| crystal | symmetry | system | functional | remark | result | expt. |
|---|---|---|---|---|---|---|
| V<sub>2</sub>Ru<sub>3</sub>Zr<sub>3</sub>Si | P-6 | - | DFT-r2SCAN | - | energy of formation -0.4 eV/atom | - |
| TaNb3C2 | P3m1 | - | DFT-PBE | - | lattice constant a 3.132 Å; lattice constant c 9.959 Å | - |
| cubic SrSi<sub>2</sub> | - | (001) facet, 4.9-Å-thick slab | DFT (LDA) | - | computed band gap 0.0 eV | bulk SrSi2 (P4332): band gap 0.04 eV (polycrystal, electrical transport) |
| AlGa<sub>4</sub>P<sub>5</sub> | I-4 | (100) facet, 17.4-Å-thick slab | DFT-PBEsol | - | electron affinity 3.5 eV | - |
| InAl2As3 | I-4m2 | (100) surface, 6.2 Å film | SCAN | doubtful: it includes the strain energy of another functional's geometry | surface energy 0.8 J/m2 | - |
| GaInSe<sub>2</sub> | Pm | - | PET-OMat-S+D3(BJ) (machine-learned potential) | - | bulk modulus 30 GPa | - |
| GaAlAs2 | P3m1 | Sn substituting for As (site 1 of 6), 1 in 18 | DFT-r2SCAN | - | lattice constant a 4.011 Å; lattice constant c 19.98 Å; mean distance from the doped site to its 4 nearest neighbours 2.614 Å; change in volume per atom 1.571 % | - |
| Al<sub>3</sub>YN<sub>4</sub> | P3m1 | substitutional C impurity at the N site (site 2 of 4), 1 out of 16 | DFT-PBE | - | computed widest gap near the Fermi level 1.547 eV; computed gap between filled and empty levels 0.162 eV | - |